Simulation summary

Task: estimate the MACE-MPA-0 (machine-learned potential) result for Hg4Se2TeS (space group P3m1) (1 + 1 superlattice).
Answer: formation energy -0.17 eV per atom

Task: estimate the DFT (PBE) result for AuPd2 (space group P-3m1, #164) (remark: doubtful: it includes the strain energy of another functional's geometry).
Answer: formation energy -0.01 eV per atom

Q: What does r2SCAN+SOC give for Zr2MoWGe4Si4 (space group Pmm2, #25) (superlattice period 1 + 1) (remark: doubtful: it includes the strain energy of another functional's geometry)?
A: The formation energy is -0.18 eV per atom.

Task: estimate the DFT (PBE) result for orthorhombic PtSi (space group Pnma) (remark: doubtful: it includes the strain energy of another functional's geometry).
Answer: formation energy -0.62 eV per atom
In the lab, it shows a formation enthalpy of -120 kJ/mol, or -0.62 eV/atom (298.15 K).

Task: estimate the r2SCAN meta-GGA result for MoWGe2Si2 (space group C2/m, #12) (superlattice period 2 + 2) (remark: doubtful: it includes the strain energy of another functional's geometry).
Answer: formation energy -0.17 eV per atom

Q: What does WC give for MgZnCd2O4 (space group P-4m2, #115) (superlattice period 2 + 2)?
A: The formation energy is -1.58 eV per atom.

Task: estimate the DFT (PBE) result for stannite Cu2MnSnSe4.
Answer: formation energy -0.33 eV per atom

Q: What does r2SCAN meta-GGA give for Ta2Nb2C2TeS (space group Pmm2, #25) (superlattice period 1 + 1)?
A: The formation energy is -0.40 eV per atom.

Task: estimate the DFT-LDA result for a sheet of PtSSe (remark: doubtful: it includes the strain energy of another functional's geometry).
Answer: formation energy -0.37 eV per atom

Task: estimate the DFT (PBEsol) result for CdZnSeTe (space group P3m1, #156).
Answer: formation energy -0.49 eV per atom

Task: estimate the PBE+D3(BJ) result for 3R-MoSSe.
Answer: formation energy -0.84 eV per atom

Q: What does DFT (PBE) give for Pt2GeSi (space group Pmc21)?
A: The formation energy is -0.55 eV per atom.

Task: estimate the DFT (PBE) result for Ni2GeSi (space group Pmm2, #25).
Answer: formation energy -0.31 eV per atom

Q: What does MACE-MPA-0 (machine-learned potential) give for Mo2PtAg (space group Pmm2, #25)?
A: The formation energy is 0.12 eV per atom.

Q: What does DFT (PBE) give for WMoNi6 (space group P-6m2)?
A: The formation energy is -0.04 eV per atom.

Task: estimate the DFT (PBEsol) result for PtNiGe2 (space group Pmn21) (remark: doubtful: it includes the strain energy of another functional's geometry).
Answer: formation energy -0.42 eV per atom

Q: What does DFT-LDA give for Ge2SSe (space group Pmc21) (remark: doubtful: it includes the strain energy of another functional's geometry)?
A: The formation energy is -0.25 eV per atom.

Task: estimate the optB88-vdW result for KLaHfTiO6 (space group Pmm2, #25) (superlattice period 2 + 2).
Answer: formation energy -3.64 eV per atom

Q: What does DFT-LDA give for an ultrathin sheet of SnSe2?
A: The formation energy is -0.27 eV per atom.

Task: estimate the DFT (PBE) result for CdZnSeS (space group P3m1) (remark: doubtful: it includes the strain energy of another functional's geometry).
Answer: formation energy -0.65 eV per atom

Task: estimate the PET-OMat-S (machine-learned potential) result for SrCaN (space group P2/m) (1 + 1 superlattice).
Answer: formation energy -0.68 eV per atom

Task: estimate the SCAN result for HfZr2MoC2N2 (space group Cm, #8) (superlattice period 1 + 1) (remark: doubtful: it includes the strain energy of another functional's geometry).
Answer: formation energy -0.85 eV per atom

Q: What does BLYP give for Ti2Pt2GeSi (space group P-4m2, #115) (remark: doubtful: it includes the strain energy of another functional's geometry)?
A: The formation energy is -0.89 eV per atom.

Task: estimate the PBE+D3 result for Zn4TeSSe2 (space group P3m1) (1 + 1 superlattice).
Answer: formation energy -0.67 eV per atom

Q: What does r2SCAN meta-GGA give for NiAs-type CrTe (space group P63/mmc, #194) (remark: doubtful: it includes the strain energy of another functional's geometry)?
A: The formation energy is -0.30 eV per atom.

Q: What does DFT (PBEsol) give for Ni2PtSi (space group Pmm2, #25) (remark: doubtful: it includes the strain energy of another functional's geometry)?
A: The formation energy is -0.37 eV per atom.

Q: What does PET-OMAD-S (machine-learned potential) give for V4C2AsP (space group P-3m1, #164) (superlattice period 2 + 2)?
A: The formation energy is -0.72 eV per atom.

Q: What does r2SCAN meta-GGA give for MoWB8 (space group Pmmn, #59) (superlattice period 2 + 2)?
A: The formation energy is -0.15 eV per atom.

Q: What does DFT (PBEsol) give for Li2TaNbO6 (space group R3, #146)?
A: The formation energy is -2.73 eV per atom.

Q: What does DFT (PBE) give for In2Al2AsPSb2 (space group Pmm2, #25) (superlattice period 1 + 1)?
A: The formation energy is -0.21 eV per atom.

Q: What does DFT (PBE) give for Hf2Ti2CN (space group I-4m2) (1 + 1 superlattice) (remark: doubtful: it includes the strain energy of another functional's geometry)?
A: The formation energy is -0.92 eV per atom.

Task: estimate the DFT (PBE) result for TaVCN (space group P3m1, #156).
Answer: formation energy -0.65 eV per atom